| formula | space group | case | method | remark | result | experiment |
|---|---|---|---|---|---|---|
| α-vanadium pentoxide | - | substitutional Rh impurity at the vanadium site, site fraction 1/8 | r2SCAN meta-GGA | - | theoretical maximum bandgap in the neighbourhood of the Fermi energy 1.426 eV; theoretical HOMO-LUMO energy gap ΔE_HL 1.426 eV | undoped V2O5 (layered bulk V2O5, Pmmn): optical gap = 2.35 eV (optical measurement from earlier literature) |
| Ge3Si3C8 | R3m | substitutional As impurity at the Ge site (site 2 of 3), with 8.33% arsenic | HLE16 | - | theoretical maximum bandgap in the neighbourhood of the Fermi energy 0.604 eV; theoretical HOMO-LUMO energy gap ΔE_HL 0.000 eV | - |
| YSc2In3N6 | P4/mmm | neutral In vacancy defect (site 1 of 2), supercell size: 48 atoms | HSE06 hybrid DFT | doubtful: the moment doesn't fit the electron count, so bands are partly filled on this k-mesh | theoretical maximum bandgap in the neighbourhood of the Fermi energy 0.890 eV; theoretical HOMO-LUMO energy gap ΔE_HL 0.000 eV; net magnetic moment of the simulation cell (spin only) 1.5 μ_B; maximum local spin moment 0.144 μ_B | - |
| RbK2Cu3As2 | R-3m | neutral Rb vacancy defect, supercell size: 32 atoms | HSE06 hybrid DFT | - | theoretical maximum bandgap in the neighbourhood of the Fermi energy 1.651 eV; theoretical HOMO-LUMO energy gap ΔE_HL 0.000 eV | - |